Computed values

1. CdF8Mg3 in Pmmm, No. 47: GLLB-SC calculated band gap 8.59 eV
2. CaP2Zn2 in P-3m1, No. 164, under biaxial strain of -3% in the (10-10) plane: DFT-PBE calculated band gap 0.43 eV
3. Cd3HgS4 in P3m1, No. 156: PBE+D3(BJ) calculated band gap 0.62 eV
4. Cs2SnBr2I4 in Imm2, -1.6% uniaxial strain along [001]: HSE06@PBE calculated band gap 1.25 eV [measured: Cs2SnBr2I4 (alloy, Fm-3m): optical gap 1.4 eV (film, UV-vis-NIR absorption edge)]